r2SCAN run on Pb4MgS3Se2 in I4mm finished: density = 6.971 g/cm³, mean distance to the nearest neighbour = 2.770 Å, lattice constant a = 4.215 Å, lattice constant c = 29.69 Å, mean distance from the Mg site to its 6 nearest neighbours = 2.863 Å
r2SCAN run on CoSn2 in Fm-3m, +0.5% biaxial strain in the (001) plane finished: density = 8.448 g/cm³, mean distance to the nearest neighbour = 2.665 Å, shortest distance from Sn to its first shell of neighbours = 2.665 Å, longest distance from Sn to its first shell of neighbours = 2.665 Å, strain normal to the (001) plane = -0.360 %
PBEsol run on HgCa2NP in P4/mmm finished: density = 5.590 g/cm³, mean distance to the nearest neighbour = 2.445 Å, lattice constant a = 4.761 Å, lattice constant c = 4.268 Å, mean distance from the P site to its 12 nearest neighbours = 3.254 Å
PBEsol run on AuBaP in P63/mmc finished: density = 8.156 g/cm³, mean distance to the nearest neighbour = 2.805 Å, lattice constant a = 4.358 Å, lattice constant c = 9.044 Å, mean distance from the Au site to its 3 nearest neighbours = 2.516 Å [lab value: a = 4.407, c = 8.998 Å (diffraction)]
r2SCAN run on CSi3 in R3m finished: density = 2.726 g/cm³, mean distance to the nearest neighbour = 2.023 Å, lattice constant a = 3.395 Å, lattice constant c = 17.62 Å, mean distance from the C site to its 4 nearest neighbours = 2.006 Å
PBEsol run on In5N3P2 in R-3m finished: density = 7.255 g/cm³, mean distance to the nearest neighbour = 2.460 Å, lattice constant a = 3.469 Å, lattice constant c = 44.68 Å, mean distance from the P site to its 6 nearest neighbours = 2.671 Å
r2SCAN run on ordered Hf0.5Ti0.5B2 in P6/mmm, 1 + 1 superlattice finished: density = 8.109 g/cm³, mean distance to the nearest neighbour = 2.002 Å, lattice constant a = 3.083 Å, lattice constant c = 6.706 Å, mean distance from Ti to its 12 nearest neighbours = 2.388 Å, mean distance from Hf to its 12 nearest neighbours = 2.504 Å
PBEsol run on PtSi in P4/nmm finished: density = 12.94 g/cm³, mean distance to the nearest neighbour = 2.423 Å, lattice constant a = 3.403 Å, lattice constant c = 4.946 Å, mean distance from the Pt site to its 6 nearest neighbours = 2.511 Å [lab value: PtSi (Pnma): density = 12.4 g/cm³ (300 K)]
r2SCAN run on Al2SiO in I-42d finished: density = 2.629 g/cm³, mean distance to the nearest neighbour = 2.072 Å, lattice constant a = 4.880 Å, lattice constant c = 10.40 Å, mean distance from the O site to its 4 nearest neighbours = 1.958 Å
PBEsol run on ErCoSi in P4/nmm finished: density = 8.460 g/cm³, mean distance to the nearest neighbour = 2.499 Å, lattice constant a = 3.887 Å, lattice constant c = 6.605 Å, mean distance from the Er site to its 8 nearest neighbours = 2.896 Å
r2SCAN+D3(BJ) run on PbPdS4 in C2/m finished: density = 5.826 g/cm³, mean distance to the nearest neighbour = 2.446 Å, lattice constant a = 10.97 Å, lattice constant b = 3.683 Å, lattice constant c = 6.364 Å, β of the conventional cell = 101.6 °
r2SCAN run on In2PBi in I-42d finished: density = 6.203 g/cm³, mean distance to the nearest neighbour = 2.664 Å, lattice constant a = 6.343 Å, lattice constant c = 12.50 Å, mean distance from P to its 4 nearest neighbours = 2.586 Å
HSE06 run on PdCaBaO4 in P2/m finished: density = 5.015 g/cm³, mean distance to the nearest neighbour = 2.167 Å, lattice constant a = 5.713 Å, lattice constant b = 3.267 Å, lattice constant c = 6.388 Å, β of the conventional cell = 105.0 °
HSE06 run on SnCoLiNaO4 in P2/m finished: density = 5.194 g/cm³, mean distance to the nearest neighbour = 2.120 Å, lattice constant a = 5.428 Å, lattice constant b = 3.077 Å, lattice constant c = 5.615 Å, β of the conventional cell = 112.2 °
r2SCAN run on NiCuLaGe2 in I-4m2 finished: density = 7.640 g/cm³, mean distance to the nearest neighbour = 2.583 Å, lattice constant a = 4.206 Å, lattice constant c = 9.984 Å, mean distance from the Ni site to its 4 nearest neighbours = 2.416 Å
r2SCAN run on GaAg2Ti in P63/mmc finished: density = 8.015 g/cm³, mean distance to the nearest neighbour = 2.684 Å, lattice constant a = 4.369 Å, lattice constant c = 8.355 Å, mean distance from the Ag site to its 11 nearest neighbours = 2.799 Å